Calculated properties

Experimentally, MgMoO4 (C2/m) has a band gap of 4.97 eV (single crystal, optical absorption edge). According to evGW0 from r2SCAN, MgMoO4 in P3121 has a minimum vertical QP gap in eigenvalue-only self-consistent GW with fixed W (evGW0) of 8.22 eV. At the PBE0 level, BaF2 in P4/nmm shows a magnetization M of 0.00 μ_B/atom. According to r2SCAN, orthorhombic PaRbSe3 in Pnma, no. 62 has a volume per atom of 32.8 A^3/atom. In the lab, ZnCO3 (R-3c) shows a formation enthalpy of -1.6848 eV/atom (smithsonite, 298 K). At the PBE0 level, smithsonite (zinc(II) carbonate) shows a formation energy of -1.52 eV atom⁻¹. According to PBE, cubic Sn2Mg3Li in Pn-3m, no. 224 has a magnetization M of 0.00 μ_B/atom. According to r2SCAN, monoclinic YTl3F6 in P21/c, no. 14 has a volume per atom of 20.4 A^3/atom. At the GW (G0W0@r2SCAN) level, hexagonal ordered K2.5Na0.5P in P-6m2, no. 187 shows a computed band gap of 1.01 eV. According to r2SCAN+U+rVV10, orthorhombic CrRbCl3 in Cmcm, no. 63 has a ρ of 3.15 g/cm3 and an energy relative to competing phases of 15 meV atom⁻¹. At the r2SCAN level, tetragonal VTiAs in I4/mmm, no. 139 shows a magnetization M of 0.00 μ_B/atom. According to r2SCAN, monoclinic Sc5B10C4 in P2/m, no. 10 has a volume per atom of 9.7 A^3/atom. According to r2SCAN, rhombohedral Eu2LiSbO6 in R3, no. 146 has a computed E_g (direct) of 0.36 eV. At the r2SCAN level, orthorhombic ZnBaGe in Pnma, no. 62 shows a formation energy of -0.52 eV atom⁻¹. According to r2SCANh, trigonal lithium zirconium nitride in P-3m1, no. 164 has a volume per atom of 10.1 A^3/atom. According to DD-r2SCANH with spin-orbit coupling, tetragonal CdSrSbF in P4/nmm, no. 129 has an offset of the lowest direct gap above the band gap computed with DD-r²SCANH of 0.00 eV. At the r2SCAN+rVV10 level, orthorhombic Zr2IBr2Cl3 in Amm2, no. 38 shows a magnetization M of 0.00 μ_B/atom. According to r2SCAN+rVV10, orthorhombic YPoCl in Pmmn, no. 59 has a ρ of 5.36 g/cm3, an energy relative to competing phases of 53 meV atom⁻¹ and an E_coh of 4.60 eV atom⁻¹.